Computed values

compound	space group	system	theory	remark	result	experiment
Mo2O2ICl7	P1	at 0.5 GPa	GLLB-SC	doubtful	harmonic mean of the directional hole effective masses 3.044 m_0	-
tin dioxide	Fd-3m	-	DFT (PBEsol)	-	Voigt-Reuss-Hill Poisson ratio ν_VRH 0.245; longitudinal wave velocity of the polycrystalline aggregate 5.374 km s⁻¹; polycrystalline shear wave velocity 3.122 km s⁻¹; elastic-constant Debye temperature T_D 418.8 K	SnO2 (P42/mnm): Poisson's ratio 0.29 (single crystal, Voigt-Reuss-Hill average of ultrasonic elastic constants), longitudinal speed of sound 7.046 km/s (single crystal, Voigt-Reuss-Hill average of ultrasonic elastic constants); SnO2 (cassiterite, P42/mnm): transverse speed of sound 3.4 km/s; SnO2 (rutile, P42/mnm): Debye temperature 554.8 K (298 K, from elastic constants, Hill average of measured single-crystal constants)
HfMnCoSn	F-43m	-	PET-OMat-S (machine-learned potential)	-	bulk modulus K 168 GPa	-
Al3In3P2As4	P3m1	-	hybrid DFT (HSE06)	-	CBM effective mass 0.10 m_0	-
Cd2MgTe3	Cc	+0.5% strain applied along the [010] axis	DFT (r2SCAN)	-	CBM effective mass 0.14 m_0	-
CuCo6Ti5	Immm	+1.5% strain applied along the [001] axis	DFT (r2SCAN)	-	largest Ti–ligand distance in the first coordination shell 3.028 Å; average lateral strain -0.602 %	-
Al7Ti3	C2/m	-	DFT (r2SCAN)	-	shortest Ti–X distance (X in the first shell) 2.720 Å; largest Ti–ligand distance in the first coordination shell 2.927 Å	-
Sn4Pb6Se4TeS5	Pm	-	DFT (PBEsol)	-	formation enthalpy -0.48 eV per atom	-
NbAlPb2O6	Fm-3m	+1.2% strain applied along the [110] axis	hybrid DFT (HSE06)	doubtful	CBM effective mass 0.57 m_0	-
Al2InMg2	P2/m	-	PET-MAD-S 1.6 (machine-learned potential)	-	bulk modulus K 49 GPa	-
hexagonal zinc indium sulfide	P-3m1	-	B1WC	-	computed energy gap 1.26 eV	ZnIn2S4 (phase not stated): band gap 2.6 eV (single crystal, photoelectric measurements)
BiCrO3	Pm-3m	fixed TiBiO3 cell	DFT (PBEsol)	-	magnetic moment 0.58 μ_B/atom	unstrained BiCrO3 (C2/c): saturation moment per atom 0.01 μB (in a saturating field, approximate weak net moment of antiferromagnet, below 120 K)
TaBi2NaO6	R3	R3 chemical order, 29% hetero-pairs	MACE-MPA-0 (machine-learned potential)	-	formation enthalpy -2.04 eV per atom	-
Pd4CuSe	C2/m	-	vdW-DF-cx	-	DOS within ~0.2 eV of E_F 0.635 states/eV per atom	-
ZnBeSeTe	P2221	-	hybrid DFT (HSE06)	-	cell volume per atom 22.7 Å³ per atom	-
Ti8SiGeC4S2	Imm2	at 16 GPa	DFT (PBEsol)	-	DOS within ~0.4 eV of E_F 0.301 states/eV per atom	-
BiInK2I6	R3	-	DFT (PBEsol)	-	harmonic mean of the directional hole effective masses 0.166 m_0; VRH shear modulus G 4.10 GPa; aggregate Young's modulus Y (VRH) 11.18 GPa; c11 20.19 GPa; c12 12.68 GPa	-
BiTlLiK	R3m	-	PET-OMAD-S (machine-learned potential)	without LO-TO splitting	highest-frequency Γ mode without LO–TO splitting 322 cm^-1	-
C6H6O4	P21	at 4 GPa	HSE06+D3	-	cell volume per atom 7.9 Å³ per atom	C6H6O4 (P21) at ambient pressure: volume 9.73 Å³/atom (173 K, diffraction)
Zr6MoCu	Pmmm	-	DFT (PBEsol)	-	cell volume per atom 19.8 Å³ per atom	-
Sn2AgNi3Sb	Cm	-	r2SCAN+rVV10	-	cell volume per atom 17.0 Å³ per atom	-
Ga2CoFeRe2Mo2	P-4m2	-	PET-OMat-S (machine-learned potential)	-	VRH shear modulus G 64.48 GPa; aggregate Young's modulus Y (VRH) 176.6 GPa; c11 326.0 GPa; c12 153.1 GPa; c13 197.2 GPa; c33 280.1 GPa	-
Nb5CN4	R-3m	at 20 GPa	hybrid DFT (HSE06)	-	DOS within ~0.2 eV of E_F 0.369 states/eV per atom	-
Al4NAs3	Amm2	-	DFT (r2SCAN)	-	formation enthalpy -0.59 eV per atom	-